First-principles data

## SiGeO4 (100) surface (space group P-421m, No. 113), thickness t = 8.7 Å
PBE+D3(BJ) results
ionization potential (IP): 8.34 eV

## LiAlS2 (11-20) surface (space group R3m, No. 160), thickness t = 5.7 Å
PBE+D4 results
ionization potential (IP): 6.11 eV

## NbSeSBr2 (space group C2/m, No. 12), sheet, number of layers: 1
HSE06@PBE results
ionization potential (IP): 5.86 eV

## CdNiCl4 (space group C2/m), sheet, 1 layer
rVV10 results
ionization potential (IP): 7.20 eV

## Si (001) surface, 9.6 Å thick hydrogen-passivated film
HSE06@PBE results
ionization potential (IP): 5.49 eV

## Cs2SnI6 (space group Fm-3m), (111) surface, 20.0 Å film
r2SCAN results
ionization potential (IP): 5.90 eV
expt.: Cs2SnI6 (Fm-3m): ionisation energy = 5.94 eV (powder, 300 K, UPS)

## MgZnO2 (11-20) surface (space group P3m1, No. 156), thickness t = 8.2 Å
r2SCAN results
ionization potential (IP): 5.83 eV

## SnSi2Ge3 (100) surface (space group I-4m2, No. 119), 6.1 Å thick hydrogen-passivated film
PBEsol results
ionization potential (IP): 4.46 eV

## In2GaP3 (100) surface (space group I-4m2, No. 119), thickness t = 4.1 Å
PBE results
ionization potential (IP): 5.36 eV

## HfO2, (100) film, about 9 Å thick
LDA results
ionization potential (IP): 5.34 eV

## WMoO6 (space group Pmn21, No. 31), sheet, number of layers: 1
HSE06@PBE results
remark: doubtful
ionization potential (IP): 9.92 eV

## PbMnCl2I2 (space group P2/m, No. 10), sheet, 2L
HSE06 results
ionization potential (IP): 6.74 eV

## beta-Ga2O3 (100) surface (space group C2/m, No. 12), thickness t = 18.2 Å
PBE results
ionization potential (IP): 7.03 eV

## Al3P2As (space group P3m1), (11-20) surface, 9.8 Å film
LDA results
ionization potential (IP): 5.72 eV

## CSi2N4 (010) surface (space group P21/m, No. 11), thickness t = 5.5 Å
r2SCAN results
ionization potential (IP): 6.23 eV

## InOBr (space group Pmmn), sheet, 1 layer
PBE+D3(BJ) results
ionization potential (IP): 7.16 eV